First-principles data

compound; symmetry; case; functional; result; expt.
CrZnAl2; I4/mmm, #139; -; DFT-r2SCAN; "size of the Zn NMR quadrupolar coupling C_Q 13.0 MHz; highest nuclear quadrupole resonance frequency of zinc 3.84 MHz; electric field gradient (EFG) V_zz at aluminum nuclei -0.48 ×10²¹ V/m²; EFG asymmetry parameter η at the Al site 0.12; size of the Al NMR quadrupolar coupling C_Q 1.72 MHz; highest nuclear quadrupole resonance frequency of aluminum 0.513 MHz"; -
TlCoInF6; C2/m; -; r2SCAN+U; "distance to the convex hull 30 meV atom⁻¹; density 5.18 g/cc; formation energy with SOC -2.446 eV per atom"; -
Rb5Te2Br2; Cmce, #64; -; r2SCAN+rVV10; Te magnetic moment 0.34 Bohr magnetons; -
Y6As3TeSe2; C2/m, #12; -; r2SCAN+rVV10; enthalpy of formation -1.92 eV per atom; -
LaBiO3; R-3; -; r2SCAN + spin-orbit coupling; "hole-band spin splitting 0.00 meV; valence-band spin-splitting coefficient α 0.00 eV Å; conduction-band spin splitting 0.00 meV; conduction-band spin-splitting coefficient α 0.00 eV Å"; -
anti-CdCl2-type Cs2O; -; -; r2SCAN+rVV10; calculated smallest direct gap 2.18 eV; smallest direct gap = 2.2 eV (powder, 4.2 K, optical absorption)
CaMgSn; P21/m; 119Sn Mössbauer spectrum; DFT-r2SCAN; ⟨δ⟩ relative to CaSnO3 or SnO2 1.78 mm/s; -
Li2MgNiF6; R3, #146; -; r2SCAN+U; magnetization 0.23 T; -
La2HfZrP4; P2/m; -; DFT-r2SCAN; mean imaginary dielectric constant ε₂ due to interband transitions at wavelengths of 800 to 2500 nm 7.4; -
TaNb2Te4Se2; P3m1, #156; -; r2SCAN+rVV10; electronic density of states N(E_F) with SO coupling 0.39 per eV per atom; -
FeRhIrGa; F-43m; -; DFT-r2SCAN; "absolute value of the spin moment μ_S at the Fe site (SOC included) 3.39 Bohr magnetons; absolute value of the spin moment μ_S at the Rh site (SOC included) 0.65 Bohr magnetons; absolute value of the spin moment μ_S at the Ir site (SOC included) 0.58 Bohr magnetons; total spin moment (SOC included) 4.57 μB per formula unit"; -
Ba3Ga2Ge3; Cmcm, #63; -; DFT-r2SCAN; enthalpy of formation -0.60 eV per atom; -
ErCoGe; Pnma, #62; -; DFT-r2SCAN; enthalpy of formation -0.67 eV per atom; -
FeGaAl; Pmmm; -; DFT-r2SCAN; "d(log moment)/d(log volume) 1.57; inverse volume compressibility 108 GPa"; -
ordered Mg0.2Zn0.8Ga; C2/m, #12; -; DFT-r2SCAN; "intensity reflection coefficient at 450 nm 76 %; intensity reflection coefficient at 550 nm 74 %; intensity reflection coefficient at 633 nm 74 %; intensity reflection coefficient at 650 nm 74 %"; -
Cs3Tl2AgBr9; P-3m1, #164; -; r2SCAN+rVV10; "d_NN(Ag–Br) 2.74 Å; d_NN(Tl–Br) 2.79 Å; d_NN(Cs–Br) 3.93 Å"; -